First-principles data

compound	space group	system	method	remark	result	measured
rhombohedral HgSe	R3m	-	HSE06	-	volume per atom 29.5 Å3/atom	HgSe (F-43m): volume = 28.07 Å³/atom (diffraction)
Ga4P3As	P3m1	-	PBEsol	without LO-TO splitting	highest optical phonon frequency at Γ 374 cm-1	-
tetragonal InTi	P4/mmm	-	optB88-vdW	-	volume per atom 19.1 Å3/atom	-
beta-Ge3N4	-	-3% equibiaxial strain in (10-10)	r2SCAN	-	lowest optical phonon frequency at Γ (imaginary shown as negative) 111.5 cm-1; mean clamped-ion dielectric constant 4.680; n∞ (orientational average) 2.163	unstrained Ge3N4 (Fd-3m): refractive index = 2.4 (Brillouin scattering combined with laser ultrasonics)
trigonal Ni2TiP2	P-3m1	-	PBEsol+DMFT	-	largest long-lived d-shell local moment in the paramagnetic state 0.088 Bohr magnetons; largest instantaneous d-shell magnetic moment 1.586 Bohr magnetons; quasi-particle mass in units of the bare band mass 1.236	-
trigonal PtSnS2Se2	P-3m1	-	r²SCAN+D3(BJ)	-	length of lattice vector a 3.687 Å; c-axis length 11.46 Å; density ρ 6.598 g/cm3; average nearest-neighbour interatomic distance 2.541 Å; shortest Pt–neighbor distance in the first coordination shell 2.504 Å; distance from Pt to its farthest first-shell neighbor 2.504 Å	-
tetragonal InWHf2	P4/mmm	-	rSCAN	-	formation energy -0.18 eV atom⁻¹	-
orthorhombic Sn2Al2Mg4CaSr	Amm2	-	r2SCAN	-	electronic DOS in a window of about ±0.2 eV centered on the Fermi energy 0.247 states/eV per atom	-